B2AsSb in P-4m2, -1% biaxial strain in the (001) plane by WC -> lowest optical-branch frequency at the BZ center (negative for an imaginary mode) 152.3 cm⁻¹
AuMg₃ in P6̄m2, #187 by AM05 -> cell volume per atom 20.4 A^3/atom; vs lab value: AuMg3 (P-3c1): volume = 19.73 Å³/atom (diffraction)
V3C2F in P-4m2, +2.4% biaxial strain in the (001) plane, other dimensions held by DFT (PBE) -> average nearest-neighbour interatomic distance 2.131 angstrom, shortest center-to-vertex distance in the V coordination polyhedron 2.069 angstrom, maximum distance from V to its first-shell neighbors 2.269 angstrom
NaCl-type calcium monoselenide by r2SCAN meta-GGA -> cell volume per atom 26.2 A^3/atom
SrCaO₂ in R3̄m, #166 by DFT-LDA -> hole effective mass m_h* harmonically averaged over directions 0.792 m₀, VRH shear modulus G 72.30 GPa, E_Hill 179.2 GPa, elastic tensor component C11 204.0 GPa, elastic tensor component C12 65.87 GPa
yttrium monochloride in R3̄m, #166 by r2SCAN+rVV10 -> cell volume per atom 28.0 A^3/atom
CoRuSi2 in P4/mmm by DFT (PBEsol) -> mass density 7.808 g/cc, average nearest-neighbour interatomic distance 2.439 angstrom, cell parameter a 2.882 angstrom, cell parameter along the c axis 5.536 angstrom, mean Ru-site bond distance (CN = 14) 2.656 angstrom
HfZr₃O₈ in Pmm2, #25, +1.2% uniaxial deformation along [001] by DFT (PBEsol) -> cell volume per atom 11.1 A^3/atom
Ti₃VO₈ in Cmmm, #65 by DFT (PBEsol) (remark: doubtful) -> electronic DOS in a window of about ±0.4 eV centered on the Fermi energy 0.289 states/eV per atom, degree of spin polarisation around E_F 83.76 %
yttrium nickel borocarbide in I4/mmm, #139, -2% uniaxial deformation along [001] by r2SCAN meta-GGA -> electronic DOS in a window of about ±0.2 eV centered on the Fermi energy 0.424 states/eV per atom
WMoRuB₂ in Cmmm, #65 by DFT (PBEsol) -> cell volume per atom 10.9 A^3/atom
ruthenium diselenide in Pa3̄, #205 by PET-OMat-S (machine-learned potential) -> cell volume per atom 18.0 A^3/atom; vs lab value: volume = 17.41 Å³/atom (diffraction)